According to PBEsol, CaF2 (space group Fm-3m) (-3% biaxial strain in the (001) plane, other dimensions held) has a static dielectric constant of 6.7. Experimentally, unstrained CaF2 (fluorite, Fm-3m) has a static permittivity of 6.76 (at 1 MHz). At the r2SCAN level, tetragonal HgKNaTe₂ (space group P4̄m2) (remark: doubtful: it includes the strain energy of another functional's geometry) shows a formation energy of -0.58 eV/atom. At the HSE06@PBE level, orthorhombic BaO₆PbSn₂ (space group Pmm2) (at 8 GPa) shows a theoretical band gap of 2.97 eV. According to rev-vdW-DF2, tetragonal CuO₃Sn₂ (space group P4/nmm) has a theoretical band gap of 0.00 eV. According to PBE, hexagonal Na₂OSe (space group P6̄m2) (at 10 GPa) has a change in volume of -20.41 %. According to WC, cubic MoNb (space group Pm3̄m) (remark: doubtful: it includes the strain energy of another functional's geometry) has an energy relative to the Cmmm order of -40.94 meV/atom. According to PET-OMat-S (machine-learned potential), rhombohedral BInPSb (space group R3m) (remark: without LO-TO splitting) has a highest zone-center phonon frequency of 662 cm-1. According to r2SCAN+D3(BJ), monoclinic Se₄SnTa (space group P2/m) has a density of states at the Fermi level of 0.470 states/eV per atom. At the PBE level, W2MoO9 (space group P-3m1) (+1.5% biaxial strain in the (0001) plane) shows a theoretical band gap of 0.21 eV. According to PBEsol, 211 MAX phase AlCZr₂ has a volume of 17.0 Å³/atom. At the LAK level, tetragonal Ag₆AuPd (space group P4/mmm) (-0.8% biaxial strain in the (001) plane) shows a volume of 18.8 Å³/atom. At the LDA level, Na2Ca3Te4 (space group P-43m) (remark: without LO-TO splitting) shows a highest zone-center phonon frequency of 234 cm-1. At the MACE-MPA-0+D3(BJ) (machine-learned potential) level, tetragonal AlBiSb₂ (space group P4̄m2) (remark: without LO-TO splitting) shows a highest zone-center phonon frequency of 291 cm-1. At the SevenNet-l3i5 (machine-learned potential) level, rhombohedral AgNi (space group R3̄m) shows a shear modulus (Hill average) of 43.79 GPa, a Young's modulus (Hill average) of 118.3 GPa, an elastic constant C11 of 222.7 GPa, an elastic constant C12 of 117.5 GPa, an elastic constant C13 of 80.83 GPa and an elastic constant C33 of 199.6 GPa. According to HSE06@PBE, R-niobium(V) oxide (space group C2/m) (-1% biaxial strain in the (001) plane) (remark: doubtful: the result may owe much to the strain of another method's geometry) has a theoretical smallest direct gap of 5.094 eV. As measured, unstrained Nb2O5 (orthorhombic T-phase, Pbam) has a band gap of 3.42 eV (powder, UV-vis spectroscopy). According to r2SCAN+D3(BJ)-ATM, rock-salt zinc(II) oxide (space group Fm3̄m) (+1% biaxial strain in the (001) plane) has an energy relative to the unstrained cell of 1.376 meV/atom and a mean in-plane stress, positive in tension of 2.218 GPa. At the PBEsol level, cubic AgAlCu₂ (space group Fm3̄m) (on the lattice of Cu2NiAl) shows a mean distance to the nearest neighbour of 2.476 Å and a mean distance from the Ag site to its 8 nearest neighbours of 2.476 Å. According to r2SCAN, Ge6SeTe5 (space group Cm) has a theoretical smallest direct gap of 0.822 eV. At the PET-OMat-S (machine-learned potential) level, tetragonal CuKN₂V (space group P4̄m2) shows an elastic constant C11 of 160.1 GPa, an elastic constant C12 of 75.69 GPa, an elastic constant C13 of 24.22 GPa, an elastic constant C33 of 114.2 GPa and an elastic constant C44 of -4.37 GPa. At the SevenNet-l3i5 (machine-learned potential) level, Lu2Si2O7 (space group C2/m) (+2% biaxial strain in the (001) plane) shows a volume of 12.9 Å³/atom. When unstrained Lu2Si2O7 (C2/m) is measured, the volume is 12.51 Å³/atom (293 K, diffraction). According to PET-OMAD-S (machine-learned potential), zinc-blende CdSe (space group F-43m) has a bulk modulus of 51 GPa. Measurements on CdSe (P63mc) find a bulk modulus of 55 GPa. At the PET-OMat-S (machine-learned potential) level, orthorhombic Ge₂NiTi (space group Pmn2₁) shows a volume of 14.9 Å³/atom. According to PBE, rhombohedral zinc metastannate (space group R32) has a hole mass (harmonic mean over directions) of 1.753 m_e. At the MACE-MPA-0 (machine-learned potential) level, monoclinic Al₄As₃In₂Sb₃ (space group Cm) shows a lowest optical phonon at the zone centre (negative if imaginary) of 38.29 cm⁻¹.